[DD-r²SCANH+SOC] SrPbSn₂O₆ in #146: computed bandgap energy = 4.4 eV
[HSE06+D3] TaNb₂Se₆H₃ in #8: computed bandgap energy = 2.1 eV
[rSCAN] BaAu₂SnSe₄ in #23: computed bandgap energy = 1.0 eV
[HSE06+D3(BJ)] Sn2S3Te in C2/m: computed bandgap energy = 1.0 eV
[HSE06] Ta₄RhAu₃ in #139: computed bandgap energy = 0.0 eV
[r2SCAN] Pb₄CdS₅ in #87: computed bandgap energy = 1.2 eV
[HSE03+SOC] MgPt₆Al in #123: computed bandgap energy = 0.0 eV
[r²SCAN+SOC] CuAl2-type Ta2Ni in I4/mcm, +1% biaxial strain in the (100) plane: computed bandgap energy = 0.0 eV [measured: unstrained Ta2Ni (C16, I4/mcm): band gap = 0 eV (a metal, no gap)]
[HSE12] In₂Al₅As₄P₃ in #160: computed bandgap energy = 1.8 eV
[PBE0-1/3] InGaS₃ in #36, uniaxial [100] strain of -2%: computed bandgap energy = 4.2 eV [measured: unstrained InGaS3 (P61): band gap = 2.73 eV (imaging spectroscopic ellipsometry)]
[TASK] chalcopyrite ZnSiSb₂: computed bandgap energy = 1.3 eV
[HLE17] Ca4MgTe5 in Immm, +1% biaxial strain in the (001) plane: computed bandgap energy = 2.3 eV